Simulation summary

HSE06 predicts that MgLiNaSe₂ (space group P3m1, trigonal) has a theoretical minimum direct band gap of 3.10 eV, a crystal density of 3.14 g/cm³ and a decomposition energy ΔE_d (compound minus competing phases) of -20 meV/atom.

Our DFT code (PBEsol) gives Si: silicon with 2 O and 1 Si added, structure 7d0e8b a net change in energy since the start of -0.48 eV.

r2SCAN+rVV10 gives a (202̄3)-oriented BiCuBa surface (space group P6₃/mmc, hexagonal) a γ_surf of 0.80 J/m².

r2SCAN+rVV10 predicts that Sn₁₇BSe₃₅F (space group Cm, monoclinic) has a ΔE_f of -0.45 eV atom⁻¹.

r2SCAN predicts that a (1 0 0)-oriented RhYSb surface (space group F4̄3m, cubic) (alternative termination) has a γ_surf of 1.11 J/m².

r2SCAN predicts that Na₂Ge₄O₉ (space group C2, monoclinic) has a ΔE_f of -1.85 eV atom⁻¹.

r2SCAN gives Pa₃Ni₂B₂N₃ (space group I4/mmm, tetragonal) an average volume per atom of 12.4 Å³/atom.

HSE06+D3 gives sulvanite-type copper tantalum telluride a theoretical minimum direct band gap of 2.22 eV, a crystal density of 7.45 g/cm³ and a decomposition energy ΔE_d (compound minus competing phases) of -9 meV/atom.

r2SCAN+U, scaled to measurement gives Cd₃Zn₃B₄O₁₂ (space group R3, rhombohedral) (ion: Mn2+, site: Cd) a Mn²⁺ luminescence energy from r2SCAN+U of 1.95 eV.

r2SCAN gives Ni₂PrAs₂ (space group P4/nmm, tetragonal) a crystal density of 8.12 g/cm³ and an electronic DOS g(E_F) of 0.36 per eV per atom.

HSE06, with the vacuum from r2SCAN+rVV10 gives the (100) surface of K2ZnGeS4 (space group I-4) a HSE06 ionization potential of 6.44 eV and an EA (HSE06, most stable surface) of 2.81 eV.

r2SCAN predicts that CuLaBaO₄ (space group I4mm, tetragonal) has a net magnetization of 0.00 μB/atom.

In experiments on K2PtI6 (P4/mnc), the volume is 37.90 Å³/atom (diffraction). r2SCAN+rVV10 gives K2PtI6 (space group P21/c) an average volume per atom of 37.1 Å³/atom.

r2SCAN predicts that scheelite-type calcium selenate has a shallow-donor binding energy in the hydrogenic effective-mass approximation of 130.21 meV, an effective donor Bohr radius a_D of 6.1 Å and a total (electronic + ionic) dielectric constant ε_0 for screening of a point charge of 9.6.

r2SCAN predicts that HfO2: monoclinic HfO2 with 1 Mg and 1 O added, in charge state +2, structure e8fab4 has a net change in energy since the start of 0.06 eV.

r2SCAN+rVV10 predicts that Ge₅O₈F₄ (space group P2/m, monoclinic) has a theoretical band gap of 2.99 eV.

r2SCAN gives PtSr₂Li (space group Fm3̄m, cubic) a net magnetization of 0.00 μB/atom.

r2SCAN predicts that Zn₄NiLa (space group P6̄m2, hexagonal) has a ΔE_f of -0.35 eV atom⁻¹.

VASP (PBEsol with hybrid band edges) gives GaSe:Cd,O ([Cd] = 10^16 cm⁻³, [O] = 10^16 cm⁻³) grown at 575 °C with anion share 1 a base-10 logarithm of the hole concentration per cm³ of 15.69, an acceptor ionization energy E_A of 0.177 eV, a log₁₀ of the concentration of compensating charges in cm⁻³ of 14.95 and a μ − μ_sat of -0.127 eV.

r2SCAN+rVV10 predicts that FrHf2N3 (space group P-3m1) has a crystal density of 11.07 g/cm³ and a decomposition energy ΔE_d (compound minus competing phases) of 71 meV/atom.

r2SCAN predicts that PbNi₂Ho₂ (space group Cmmm, orthorhombic) has an average volume per atom of 20.3 Å³/atom.

r2SCAN gives Ti₄YCaSi₂ (space group Amm2, orthorhombic) a net magnetization of 0.00 μB/atom.

r2SCAN predicts that PdPtSn2 (space group P-3m1) has a net magnetization of 0.00 μB/atom.

band alignment in G0W0 (on r2SCAN's bands) predicts that a (0 0 1)-oriented niobium dioxychloride surface (space group P2₁/m, monoclinic) has an ionization energy (G0W0) of 9.32 eV and a G0W0 electron affinity of the most stable surface of 4.92 eV.

r2SCAN+rVV10 predicts that the (11-20) surface of ThSi2 (space group P6/mmm) has a work function Φ of 3.77 eV.

r2SCAN predicts that Ni₂ZrCsP₂ (space group P3̄m1, trigonal) has a ΔE_f of -0.82 eV atom⁻¹.

NEVPT2 predicts that W₂AlLiO₈ (space group C2/c, monoclinic) has a Cr³⁺ ⁴T2 band energy of 2.03 eV and a position of the Cr³⁺ ⁴T_1(⁴F) absorption band of 3.09 eV.

r2SCAN (on a learned potential's structures, which DFT didn't relax again where its forces were small, with any size correction from that potential's own relaxations) gives alpha-sodium tetrathioantimonate (ion: Na, by: vacancy, directions: 3) a sodium vacancy migration energy for three-dimensional diffusion of 0.15 eV.

r2SCAN+rVV10 gives a (1 1 0)-oriented AlSc₃H surface (space group Pm3̄m, cubic) a γ_surf of 1.57 J/m².

r2SCAN predicts that Pt₂NdB₂C (space group I4/mmm, tetragonal) has an average volume per atom of 13.2 Å³/atom.

PBE gives OsY₂ (space group I4/mcm, tetragonal) a net magnetization of 0.00 μB/atom.

r2SCAN+rVV10 gives Tl2AlTeI3 (space group P21/c) a ΔE_f of -0.63 eV atom⁻¹.